Relaxed structures from a DFT study of Mn on Ge's site in GeO2 (P42/mnm)

They can include metastable forms and reference structures, such as a clean host or a free molecule. Learned potentials proposed many of the starting structures, and made any amorphous part.

A periodic cell (Ge31MnO64, net moment 3 μB), relaxed in DD-RSH-CAM with forces of up to 0.15 eV/Å left:
96
Lattice="0 8.8233 -5.7402 8.8233 0 -5.7402 -8.8233 0 -5.7402" pbc="T T T"
O 0.858 7.972 -15.776
O -1.348 7.466 -14.35
Ge -4.403 8.822 -14.351
Ge 0.008 8.822 -14.347
O 0.858 3.558 -12.915
O -0.843 5.261 -12.916
Ge -2.198 6.616 -12.913
Ge 2.213 6.617 -12.916
O -3.553 7.971 -12.915
O 0.859 7.971 -12.913
O 5.271 7.973 -12.915
O -1.349 3.054 -11.48
Ge -4.403 4.41 -11.481
Ge 0.008 4.41 -11.481
O -3.049 5.764 -11.48
O 1.365 5.765 -11.48
O -5.759 7.465 -11.481
O -1.346 7.468 -11.48
O 3.065 7.466 -11.48
Mn -8.814 8.821 -11.48
Ge -4.404 8.822 -11.48
Ge 0.008 8.822 -11.48
O -0.841 0.849 -10.038
Ge -2.197 2.204 -10.043
Ge 2.211 2.202 -10.048
O -3.553 3.559 -10.045
O 0.857 3.558 -10.045
O 5.27 3.561 -10.046
O -5.254 5.261 -10.045
O -0.842 5.261 -10.045
O 3.57 5.261 -10.046
Ge -6.609 6.617 -10.044
Ge -2.198 6.616 -10.048
Ge 2.213 6.617 -10.044
Ge 6.628 6.619 -10.047
O -3.553 7.971 -10.045
O 0.859 7.971 -10.047
O 5.272 7.973 -10.045
O -3.049 1.354 -8.609
O 1.364 1.355 -8.61
O -5.76 3.054 -8.609
O -1.347 3.056 -8.609
O 3.063 3.054 -8.612
Ge -8.815 4.411 -8.61
Ge -4.403 4.411 -8.611
Ge 0.008 4.41 -8.61
Ge 4.42 4.41 -8.609
O -7.46 5.765 -8.61
O -3.046 5.767 -8.609
O 1.363 5.764 -8.611
O 5.777 5.768 -8.611
O -5.758 7.468 -8.609
O -1.348 7.466 -8.611
O 3.066 7.468 -8.611
Ge -4.403 8.822 -8.61
Ge 0.008 8.822 -8.614
O -5.255 0.848 -7.175
O 3.569 0.85 -7.175
O -0.843 0.85 -7.173
Ge -6.612 2.202 -7.173
Ge -2.197 2.204 -7.176
Ge 2.215 2.205 -7.173
Ge 6.626 2.204 -7.178
O -3.554 3.561 -7.174
O 0.859 3.559 -7.175
O 5.271 3.559 -7.175
O -5.253 5.26 -7.175
O -0.84 5.263 -7.176
O 3.569 5.261 -7.176
Ge -2.195 6.619 -7.173
Ge 2.214 6.617 -7.177
O 0.858 7.972 -7.184
Ge 4.421 -0.001 -5.74
O -7.466 1.347 -5.74
O -3.048 1.355 -5.739
O 1.364 1.354 -5.74
O 5.776 1.356 -5.74
O -5.762 3.053 -5.74
O -1.348 3.056 -5.74
O 3.066 3.057 -5.74
Ge -4.403 4.411 -5.74
Ge 0.009 4.412 -5.74
O -3.045 5.768 -5.74
O 1.366 5.766 -5.74
O -1.341 7.473 -5.74
O -5.255 0.848 -4.305
O -0.843 0.85 -4.308
O 3.57 0.85 -4.305
Ge -2.197 2.204 -4.303
Ge 2.215 2.205 -4.307
O 0.859 3.56 -4.305
O -0.84 5.263 -4.305
O -3.049 1.353 -2.871
O 1.364 1.354 -2.87
O -1.346 3.057 -2.871
O -0.842 0.849 -1.443

A periodic cell (Ge31MnO64, charge +1, net moment 4 μB), relaxed in DD-RSH-CAM with forces of up to 0.22 eV/Å left:
96
Lattice="0 8.8233 -5.7402 8.8233 0 -5.7402 -8.8233 0 -5.7402" pbc="T T T"
O 0.851 7.973 -15.779
O -1.353 7.471 -14.353
O 0.849 3.56 -12.915
O -0.851 5.263 -12.918
Ge -2.207 6.618 -12.914
Ge 2.205 6.619 -12.915
O -3.561 7.973 -12.918
O 0.853 7.971 -12.914
O 5.264 7.975 -12.915
O -1.357 3.057 -11.482
Ge -0.002 4.415 -11.481
O -3.059 5.766 -11.482
O 1.355 5.766 -11.482
O -5.768 7.468 -11.482
O -1.355 7.47 -11.482
O 3.057 7.469 -11.482
O -0.851 0.852 -10.039
Ge -2.21 2.211 -10.046
Ge 2.205 2.207 -10.042
O -3.563 3.563 -10.046
O 0.849 3.559 -10.048
O 5.261 3.563 -10.048
O -5.262 5.263 -10.046
O -0.852 5.264 -10.046
O 3.561 5.263 -10.048
Ge -6.614 6.614 -10.046
Ge -2.207 6.618 -10.049
Ge 2.205 6.619 -10.047
Ge 6.617 6.619 -10.041
O -3.562 7.973 -10.045
O 0.853 7.971 -10.05
O 5.264 7.975 -10.048
Ge -0.001 0.002 -8.603
O -3.056 1.354 -8.612
O 1.353 1.354 -8.613
O -5.768 3.057 -8.615
O -1.354 3.057 -8.612
O 3.055 3.057 -8.609
Ge -4.412 4.412 -8.611
Ge -0.001 4.413 -8.612
Ge 4.411 4.412 -8.612
O -7.47 5.769 -8.612
O -3.056 5.769 -8.615
O 1.353 5.769 -8.611
O 5.767 5.768 -8.608
O -5.769 7.471 -8.612
O -1.354 7.472 -8.611
O 3.055 7.471 -8.611
O -5.265 0.851 -7.175
O -0.853 0.854 -7.174
O 3.56 0.852 -7.178
Ge -6.618 2.207 -7.182
Ge -2.206 2.207 -7.176
Ge 2.205 2.207 -7.173
Ge 6.613 2.211 -7.177
O -3.563 3.563 -7.175
O 0.85 3.562 -7.178
O 5.261 3.563 -7.177
O -5.262 5.263 -7.175
O -0.85 5.265 -7.175
O 3.562 5.262 -7.177
Ge -2.206 6.618 -7.182
Ge 2.209 6.615 -7.178
O 0.85 7.974 -7.185
Ge -4.41 0 -5.742
Ge -0.001 0.001 -5.741
Ge 4.409 0.002 -5.741
O -7.474 1.351 -5.742
O -3.058 1.356 -5.742
O 1.354 1.355 -5.742
O 5.767 1.358 -5.742
O -5.774 3.051 -5.742
O -1.356 3.059 -5.742
O 3.058 3.059 -5.742
Ge -4.412 4.413 -5.742
Ge 0.001 4.41 -5.742
Ge 4.411 4.413 -5.742
O -3.05 5.775 -5.741
O 1.356 5.768 -5.742
O -1.351 7.474 -5.742
O -5.265 0.851 -4.308
O -0.854 0.855 -4.31
O 3.56 0.852 -4.305
Ge -2.206 2.207 -4.307
Ge 2.206 2.207 -4.31
O 0.851 3.562 -4.305
O -0.851 5.266 -4.309
Ge -4.412 0.001 -2.872
Ge 0 0.001 -2.881
Ge 4.411 0.001 -2.872
O -3.056 1.355 -2.871
O 1.353 1.354 -2.87
O -1.354 3.057 -2.871
Ge -0.001 4.413 -2.872
O -0.851 0.852 -1.445
Mn -0.001 0.001 -0.001

A periodic cell (Ge31MnO64, charge -1, net moment 2 μB), relaxed in DD-RSH-CAM with forces of up to 0.23 eV/Å left:
96
Lattice="0 8.8233 -5.7402 8.8233 0 -5.7402 -8.8233 0 -5.7402" pbc="T T T"
O 0.866 7.958 -15.729
O -1.366 7.459 -14.347
O 0.847 3.564 -12.919
O -0.854 5.261 -12.915
Ge -2.209 6.616 -12.918
Ge 2.204 6.62 -12.916
O -3.564 7.971 -12.915
O 0.85 7.974 -12.908
O 5.259 7.977 -12.918
O -1.357 3.055 -11.482
Ge -0.005 4.404 -11.482
O -3.058 5.766 -11.482
O 1.355 5.765 -11.481
O -5.77 7.469 -11.482
O -1.359 7.466 -11.482
O 3.058 7.469 -11.481
Ge -4.421 8.82 -11.482
Ge 2.202 2.203 -10.059
Ge 6.62 6.622 -10.058
O 0.85 7.973 -10.055
O -0.867 0.868 -9.988
Ge -2.18 2.18 -10.038
O -3.558 3.558 -10.048
O 0.847 3.564 -10.044
O 5.262 3.562 -10.047
O -5.267 5.267 -10.047
O -0.854 5.261 -10.049
O 3.561 5.263 -10.047
Ge -6.644 6.645 -10.038
Ge -2.209 6.617 -10.045
Ge 2.204 6.62 -10.046
O -3.564 7.971 -10.049
O 5.26 7.977 -10.045
Ge -0.001 0.001 -8.624
O -3.071 1.361 -8.6
O 1.365 1.367 -8.607
O -5.766 3.059 -8.609
O -1.361 3.072 -8.6
O 3.057 3.059 -8.615
Ge -4.412 4.413 -8.617
Ge -0.001 4.413 -8.612
Ge 4.411 4.413 -8.607
O -7.463 5.754 -8.6
O -3.058 5.766 -8.609
O 1.36 5.753 -8.623
O 5.765 5.766 -8.614
O -5.754 7.464 -8.6
O -1.366 7.459 -8.617
O 3.07 7.465 -8.623
O -5.26 0.849 -7.179
O -0.851 0.852 -7.168
O 3.563 0.854 -7.175
Ge -6.622 2.203 -7.164
Ge -2.205 2.205 -7.176
Ge 2.208 2.209 -7.178
Ge 6.643 2.18 -7.186
O -3.562 3.562 -7.176
O 0.852 3.564 -7.175
O 5.266 3.558 -7.176
O -5.263 5.263 -7.177
O -0.848 5.261 -7.179
O 3.556 5.268 -7.176
Ge -2.203 6.622 -7.165
Ge 2.179 6.645 -7.186
O 0.866 7.957 -7.236
Ge -0.001 0.001 -5.741
Ge 4.42 0.005 -5.741
O -7.445 1.379 -5.742
O -3.059 1.357 -5.741
O 1.358 1.359 -5.742
O 5.769 1.357 -5.742
O -5.754 3.071 -5.742
O -1.356 3.06 -5.741
O 3.057 3.059 -5.741
Ge -4.412 4.413 -5.741
Ge 0.004 4.421 -5.742
Ge 4.411 4.413 -5.742
O -3.069 5.755 -5.742
O 1.355 5.77 -5.742
O -1.38 7.445 -5.742
O -5.261 0.849 -4.305
O -0.851 0.852 -4.315
O 3.563 0.855 -4.309
Ge -2.205 2.205 -4.306
Ge 2.207 2.209 -4.305
O 0.853 3.564 -4.309
O -0.848 5.262 -4.305
Ge -4.412 0.001 -2.872
Ge -0.001 0.001 -2.86
Ge 4.411 0.001 -2.872
O -3.072 1.361 -2.883
O 1.365 1.367 -2.876
O -1.36 3.072 -2.883
Ge 0 4.413 -2.872
O -0.867 0.868 -1.495
Mn -0.001 0.001 -0.002

A periodic cell (Ge31MnO64, charge -1, net moment 4 μB), relaxed in DD-RSH-CAM:
96
Lattice="0 8.8233 -5.7402 8.8233 0 -5.7402 -8.8233 0 -5.7402" pbc="T T T"
O 0.864 7.96 -15.74
O -1.367 7.458 -14.351
O 0.856 3.579 -12.921
O -0.856 5.263 -12.915
Ge -2.205 6.62 -12.919
Ge 2.207 6.616 -12.919
O -3.562 7.969 -12.915
O 0.85 7.974 -12.912
O 5.245 7.968 -12.921
O -1.349 3.052 -11.482
Ge -0.002 4.41 -11.482
O -3.056 5.769 -11.482
O 1.354 5.769 -11.482
O -5.773 7.476 -11.482
O -1.356 7.469 -11.482
O 3.054 7.47 -11.482
Ge 2.226 2.228 -10.055
O -3.558 3.558 -10.051
O -5.266 5.267 -10.051
Ge 6.596 6.598 -10.056
O 0.85 7.974 -10.052
O -0.867 0.868 -9.996
Ge -2.187 2.188 -10.04
O 0.855 3.579 -10.043
O 5.266 3.558 -10.034
O -0.856 5.263 -10.049
O 3.557 5.267 -10.034
Ge -6.638 6.638 -10.041
Ge -2.205 6.62 -10.044
Ge 2.208 6.616 -10.046
O -3.562 7.969 -10.049
O 5.245 7.968 -10.043
Ge -0.002 0.002 -8.618
O -3.066 1.358 -8.606
O 1.365 1.367 -8.611
O -5.761 3.064 -8.615
O -1.358 3.066 -8.607
O 3.062 3.064 -8.609
Ge -4.412 4.413 -8.618
Ge -0.001 4.413 -8.612
Ge 4.411 4.413 -8.606
O -7.468 5.761 -8.608
O -3.064 5.761 -8.614
O 1.357 5.759 -8.617
O 5.76 5.761 -8.609
O -5.76 7.468 -8.608
O -1.367 7.458 -8.613
O 3.064 7.467 -8.617
O -5.246 0.857 -7.181
O -0.851 0.852 -7.171
O 3.561 0.856 -7.175
Ge -6.597 2.228 -7.168
Ge -2.209 2.209 -7.178
Ge 2.203 2.205 -7.179
Ge 6.637 2.187 -7.182
O -3.558 3.558 -7.189
O 0.855 3.563 -7.174
O 5.265 3.558 -7.172
O -0.856 5.247 -7.181
O -5.267 5.268 -7.19
O 3.557 5.267 -7.172
Ge -2.227 6.598 -7.168
Ge 2.186 6.638 -7.184
O 0.866 7.957 -7.227
Ge -4.415 0 -5.742
Ge -0.001 0.001 -5.742
Ge 4.414 0.002 -5.742
O 5.772 1.349 -5.741
O -7.375 1.45 -5.742
O -3.056 1.356 -5.741
O 1.355 1.357 -5.742
O -5.717 3.108 -5.742
O -1.355 3.056 -5.741
O 3.055 3.056 -5.742
Ge -4.412 4.413 -5.742
Ge 0.001 4.416 -5.742
Ge 4.411 4.413 -5.742
O -3.108 5.717 -5.742
O 1.348 5.774 -5.742
O -1.449 7.376 -5.742
O -5.246 0.857 -4.303
O -0.851 0.851 -4.311
O 3.561 0.856 -4.309
Ge -2.208 2.209 -4.305
Ge 2.203 2.205 -4.304
O 0.855 3.563 -4.309
O -0.857 5.246 -4.303
Ge -4.412 0.001 -2.872
Ge 0 0 -2.865
Ge 4.411 0.001 -2.872
O -3.064 1.357 -2.876
O 1.365 1.367 -2.872
O -1.357 3.065 -2.876
Ge -0.001 4.413 -2.872
O -0.865 0.866 -1.484
Mn -0.001 0.001 -0.002
